hybrid DFT (HSE06) gives the (010) surface of Ca3Al2Si2 (Immm) (6.7 Å film) (remark: doubtful: it includes the strain energy of another functional's geometry) a surface energy of 0.97 J/m2.
DFT (r2SCAN) predicts that a (010)-oriented surface of brannerite UTi2O6 (7.5 Å film) has an ionization energy of 3.85 eV.
DFT (r2SCAN) gives orthorhombic VIrRh4 (Cmmm) a volume of 13.6 Å³/atom.
DFT (r2SCAN) predicts that a neutral C interstitial defect (C_i) in tetragonal Mo7Ag (P4/mmm) (32-atom cell, Mo-rich) has a formation energy of 0.82 eV.
DFT (r2SCAN) predicts that Ca2Zn7Ga (P-4m2) has a density of states within about 0.4 eV of the Fermi level of 0.389 states/eV per atom.
r2SCAN+SOC gives a (10-10)-oriented surface of trigonal ZrNb2CN2 (P-3m1) (10.9 Å film) a work function of 4.08 eV.
PBEsol+DMFT gives monoclinic Co2Ni2Cu3 (Cm) a calculated band gap of 0.00 eV.
AM05 gives a neutral O vacancy (site 3 of 7) in BaCrP2O7 (P-1) (44-atom cell, from the pure elements) (remark: doubtful: it includes the strain energy of another functional's geometry) a formation energy of 3.97 eV.
hybrid DFT (HSE06) gives a (010)-oriented surface of monoclinic NbRh (P21/m) (9.1 Å film) a density of states within about 0.2 eV of the Fermi level of 0.815 states/eV per atom.
hybrid DFT (HSE06) gives monoclinic Ga6P5As (C2) a lattice constant a of 12.30 Å, a lattice constant b of 5.500 Å, a lattice constant c of 7.779 Å, a density of 4.312 g/cm³, a mean distance to the nearest neighbour of 2.372 Å and a β of the conventional cell of 108.4 °.
hybrid DFT (HSE06) predicts that an In-for-Sn substitution (In_Sn) in a sheet of tin dioxide (1 in 12) has a calculated widest gap near the Fermi level of 3.483 eV, a net spin moment of the cell of 1 μB and a largest spin moment on one atom of 0.148 μB.
DFT (PBEsol) predicts that a neutral As antisite on the Ga site (As_Ga) (site 1 of 3) in rhombohedral Ga3Al4P4As3 (R3m) (42-atom cell, from the pure elements) has a formation energy of 2.23 eV.
DFT (PBEsol) predicts that a (010)-oriented surface of monoclinic Cu2HfS3 (P21/m) (3.6 Å film) has an ionization energy of 5.38 eV.
DFT (PBEsol) gives trigonal La2Pt3PdSn2 (P3m1) a bulk modulus of 114 GPa.
hybrid DFT (HSE06) gives tetragonal Y5Ir4Ni (P4/mmm) (remark: doubtful: it includes the strain energy of another functional's geometry) a formation energy of -0.82 eV/atom.
hybrid DFT (HSE06) predicts that a (100) slab of NiAu5 (about 13 Å thick ({100} on the underlying tetragonal axes), with Cu for the outermost Au) has a calculated band gap of 0.00 eV.
vdW-DF-cx predicts that a (10-11)-oriented surface of rhombohedral Sn4Bi2P (R-3m) (3.7 Å film) has a density of states within about 0.2 eV of the Fermi level of 0.490 states/eV per atom.
DFT (PBEsol) predicts that an As-for-Ge substitution (As_Ge) (site 2 of 3) in tetragonal SnGe6Si (I-4) (1 in 24) (remark: doubtful) has a substitution energy of 0.29 eV.
DFT (r2SCAN) predicts that a (001)-oriented surface of orthorhombic BaIn (Cmcm) (11.0 Å film) has a work function of 2.48 eV.
HISS gives monoclinic SrAg2Te2 (C2/c) a calculated band gap of 2.12 eV.
DFT (PBEsol) gives the (010) surface of PdAuBi4 (P21/c) (10.2 Å film) a density of states within about 0.2 eV of the Fermi level of 0.445 states/eV per atom.
hybrid DFT (HSE06) predicts that a Sn-for-Lu substitution (Sn_Lu) in fergusonite lutetium niobate (1 in 4) (remark: doubtful: a missing or small moment may come from starting with too little spin, or none) has a calculated widest gap near the Fermi level of 3.097 eV and a calculated gap between filled and empty levels of 0.000 eV.
DFT (r2SCAN) gives a (110)-oriented surface of cubic HfPdCuIn (F-43m) (11.3 Å film) a surface energy of 1.61 J/m2.
hybrid DFT (HSE06) gives a (10-10)-oriented surface of hexagonal MgYAl (P63/mmc) (17.4 Å film) (remark: doubtful: it includes the strain energy of another functional's geometry) a surface energy of 1.51 J/m2.
hybrid DFT (HSE06) gives a (311)-oriented surface of L12 PdCu3 (Pm-3m) (6.6 Å film) (remark: doubtful) a density of states within about 0.2 eV of the Fermi level of 0.257 states/eV per atom.
r2SCAN+D3(BJ) predicts that monoclinic AgNCO (P21/m) has a lattice constant a of 3.614 Å, a lattice constant b of 5.841 Å and a lattice constant c of 5.768 Å. In the lab, it shows a = 5.474, b = 6.378, c = 3.417 Å (neutron powder diffraction, on the paper's own axes).
hybrid DFT (HSE06) gives rhombohedral NaLuSe2 (R-3m) a lattice constant a of 4.060 Å, a lattice constant c of 20.88 Å, a density of 5.949 g/cm³, a mean distance to the nearest neighbour of 2.873 Å and a shortest distance between two atoms of 2.824 Å.
r2SCAN+D3(BJ) gives a S-for-O substitution (S_O) (site 2 of 5) in monoclinic TaTi5O12 (C2/m) (1 in 24) a density of states within about 0.4 eV of the Fermi level of 0.476 states/eV per atom.
r2SCAN+SOC gives tetragonal Ru3RhAl4 (I4/mmm) a density of states within about 0.4 eV of the Fermi level of 0.575 states/eV per atom.
DFT (r2SCAN) predicts that a (001)-oriented surface of orthorhombic Zr2ZnC (Cmcm) (6.8 Å film) has a work function of 3.84 eV.
sX-LDA gives a (11-20)-oriented surface of rhombohedral lithium azide (R-3m) (4.9 Å film) a calculated smallest direct gap of 4.578 eV.
DFT (PBEsol) predicts that the (11-20) surface of SrLaTeSe (R3m) (8.8 Å film) has a density of states within about 0.2 eV of the Fermi level of 0.545 states/eV per atom.